GGA-PBE run on GaAlAs2 in P3m1, at 0.5 GPa finished: volume = 23 Å³/atom
GGA-PBEsol run on ScNbSi2 in Pmn21, -1.2% biaxial strain in the (010) plane finished: lattice constant a = 3.615 Å, lattice constant b = 6.948 Å, lattice constant c = 5.067 Å, density = 5.064 g/cm³, mean distance to the nearest neighbour = 2.505 Å, shortest distance from Si to its first shell of neighbours = 2.389 Å
PBE+D3(BJ) run on diantimony trisulfide (Sb₂S₃) in C2/m, -3% [100] uniaxial strain finished: volume = 24 Å³/atom [experiment: unstrained Sb2S3 (Pnma): volume = 24.22 Å³/atom (128 K, diffraction)]
r²SCAN run on platinum monosilicide (PtSi) in Pmmn, at 8 gigapascals finished: density of states within about 0.2 eV of the Fermi level = 0.112 states/eV per atom
PET-MAD-S 1.6 (machine-learned potential) run on lithium auride (LiAu) in P2/m finished: formation energy = -0.5 eV/atom
PET-OMAD-S (machine-learned potential) run on SnMgSSe in R3m finished: bulk modulus = 61 GPa
rev-vdW-DF2 run on PbSnI4 in R-3m, +1.5% biaxial strain in the (0001) plane, other dimensions held (remark: doubtful) finished: hole mass (harmonic mean over directions) = 1.119 m_e
SevenNet-l3i5+D3(BJ) (machine-learned potential) run on Bi2Sb4SeTe8 in Cm, +3% biaxial strain in the (100) plane finished: energy relative to the unstrained cell = 6.505 meV/atom, mean in-plane stress, positive in tension = 1.050 GPa